Simulation summary

Crystal  Symmetry  Case  Method  Remark  Highest Γ-point phonon frequency [cm^-1]  experimental value
Al3AsSb2  P3m1  -  DFT-r2SCAN  without LO-TO splitting  361  -
AgGa3As2S2  P-4m2, No. 115  -  BLYP  without LO-TO splitting  296  -
KCdIrH6  F-43m, No. 216  -  DFT-PBEsol  without LO-TO splitting  2035  -
Ti2Ag  I4/mmm  -1.5% uniaxial strain along [001], other dimensions held  DFT-PBEsol  without LO-TO splitting  305  -
C16 Zr2Ni  I4/mcm, No. 140  +0.75% uniaxial strain along [110]  DFT-HSE06  without LO-TO splitting  206  -
Ga3PSb2  I-4m2, No. 119  -  DFT-r2SCAN  without LO-TO splitting  323  -
Mg3CdS4  R-3m, No. 166  -  DFT-r2SCAN  without LO-TO splitting  383  -
CdS  P63mc, No. 186  at 10 GPa  DFT-r2SCAN  without LO-TO splitting  352  CdS (F-43m): highest zone-centre phonon 246 cm⁻¹ (film, 4.1 nm, 100 K, in situ resonant Raman)
In2SrF4  I4/mmm, No. 139  -  DFT (LDA)  without LO-TO splitting  355  -
AuCuAl2Se4  I-4  +3.38% shear strain between [100] and [001]  DFT-PBEsol  without LO-TO splitting  360  -
Na2HgSe2  I4/mmm, No. 139  +0.8% biaxial strain in the (001) plane  DFT-r2SCAN  without LO-TO splitting  257  -
ScSeF  C2/m, No. 12  on the lattice of InSeF  r2SCAN+D3(BJ)  without LO-TO splitting  416  -
Zr4SnC2As  P-6m2  -  DFT-PBEsol  without LO-TO splitting  549  -
Ba3Sc2Cu2O5S2  I4/mmm, No. 139  -1.5% uniaxial strain along [001]  DFT-r2SCAN  without LO-TO splitting  726  -
Pd5Ge  R32  on the lattice of Pd5Sn  PET-OMat-S (machine-learned potential)  without LO-TO splitting  178  -
MnFe2Al  Fm-3m, No. 225  on the lattice of MnFe2Ga  DFT-r2SCAN  doubtful; without LO-TO splitting  321  -
In3AlSb4  P-4m2, No. 115  -  DFT-r2SCAN  without LO-TO splitting  307  -
CsCl-type PdCu  -  -1% biaxial strain in the (111) plane  DFT (LDA)  without LO-TO splitting  242  -
ZrS3  P21/m, No. 11  +2% uniaxial strain along [100], other dimensions held  r2SCAN+D3(BJ)  without LO-TO splitting  542  unstrained ZrS3 (P21/m): highest zone-centre phonon 530 cm⁻¹ (298 K, Ag mode, Raman)
MgCdZn5S7  R3m, No. 160  -  DFT-PBEsol  without LO-TO splitting  402  -
La3ZnIn2  P4/mmm  -  PET-MAD-S 1.6 (machine-learned potential)  without LO-TO splitting  116  -
LaIr3Rh2  P6/mmm, No. 191  -  DFT-PBEsol  without LO-TO splitting  225  -
InPOTeSe2  P1, No. 1  -  r2SCAN+D3(BJ)-ATM  without LO-TO splitting  992  -
AgAlSnTe4  I-4, No. 82  -  DFT-PBEsol  without LO-TO splitting  308  -
AgMg2AlS4  I-42m  -  DFT-PBEsol  without LO-TO splitting  429  -
AuPS2  Cm, No. 8  +2.4% uniaxial strain along [001]  PET-OMAD-S+D3(BJ) (machine-learned potential)  without LO-TO splitting  623  -
PdNi2In  P4/mmm, No. 123  -  DFT-PBEsol  without LO-TO splitting  243  -
MgTe  P42/mnm  at 4 GPa  DFT-PBEsol  doubtful: the result may have an error that comes from the set-up or the analysis; without LO-TO splitting  218  -
GaB3Sb2As2  Cm  -1% uniaxial strain along [010]  PET-OMAD-S (machine-learned potential)  without LO-TO splitting  627  -
Mg5InZn  P4/mmm, No. 123  -  SevenNet-0 (machine-learned potential)  without LO-TO splitting  214  -
WPt2Al  P4/mmm, No. 123  -  PET-OMAD-S (machine-learned potential)  without LO-TO splitting  321  -
Sc2CH2  P-3m1, No. 164  +1% biaxial strain in the (0001) plane, other dimensions held  DFT-r2SCAN  without LO-TO splitting  1152  -